BaPb3Cl8 [Pm] | DFT-HSE06 | calculated band gap: 4.64 eV
KLi2F3 [P-62m] | DFT-HSE06 | calculated band gap: 8.24 eV
K2Ca(CO3)2 [R-3m] | DFT-HSE06 | calculated band gap: 6.35 eV
Tl4BaCl6 [P4/mmm] | G0W0 with spin-orbit coupling | calculated band gap: 4.04 eV
CsRbW2O6F2 [P1] | DFT-r2SCAN | calculated band gap: 2.16 eV
CsCuCdTe2 [I-4m2] | DFT-HSE06 | calculated band gap: 2.15 eV
BaSmCu2O5 [P4/mmm] | DFT-r2SCAN (remark: 4f levels left out) | calculated band gap: 0.00 eV
Hg3ZrSe2Cl6 [P21/c] | DFT-HSE06 | calculated band gap: 3.82 eV
HfO(ClO2)2 [I212121] | GW (G0W0@r²SCAN) | calculated band gap: 5.34 eV
Cs2Cu2SnS4 [C2] | DFT-r2SCAN | calculated band gap: 2.17 eV
NaNbO2 [P-6m2] | r²SCAN+rVV10 | calculated band gap: 1.60 eV
strontium orthogermanate [P21/c] | DFT-r2SCAN | calculated band gap: 4.50 eV
RbPS2 [Imma] | HSE06+D3 | calculated band gap: 0.31 eV
BaMg2IrH8 [R-3m] | r²SCAN+rVV10 | calculated band gap: 0.00 eV
Ac2AgGa7 [P-4m2] | DFT-r2SCAN | calculated band gap: 0.00 eV
InSnSeBr [P4/nmm] | optB86b-vdW | calculated band gap: 0.74 eV
BaCd2P2 [P-3m1] | DFT-HSE06 | calculated band gap: 1.48 eV; vs experimental value: band gap 1.46 eV (powder, photoluminescence)
Na2AuSb [Cmcm] | DFT-HSE06 | calculated band gap: 0.68 eV
Cs3NbO4 [I-42m] | DFT-HSE06 | calculated band gap: 4.87 eV
SrMn2Sb2 [P-3m1] | DFT-HSE06 | calculated band gap: 0.91 eV
ThAlB [P63/mmc] | r²SCAN+rVV10 | calculated band gap: 0.00 eV
perovskite rubidium calcium hydride | DFT-HSE06 | calculated band gap: 4.45 eV
Na2TlAlS4 [I-4] | DD-r²SCANH with spin-orbit coupling | calculated band gap: 3.80 eV
Li2SnSiS4 [Cm] | G0W0 with spin-orbit coupling | calculated band gap: 3.12 eV
TlInO2 [R-3m] | DD-r²SCANH with spin-orbit coupling | calculated band gap: 1.51 eV
KGe2SiP3 [Pmc21] | DFT-HSE06 | calculated band gap: 2.20 eV
P4O6S4 [R3c] | r²SCAN+rVV10 | calculated band gap: 4.74 eV
Ba5Zr3Ti2O15 [R-3m] | DFT-HSE06 | calculated band gap: 3.96 eV
Hg2SiSBr3 [P-1] | DFT-HSE06 | calculated band gap: 2.38 eV
Al2UO6 [P-31m] | DD-r²SCANH with spin-orbit coupling | calculated band gap: 3.44 eV
LaNiGe [I41md] | DFT-r2SCAN | calculated band gap: 0.00 eV
GaTeBr3Cl4 [P3] | r²SCAN+D4 | calculated band gap: 3.32 eV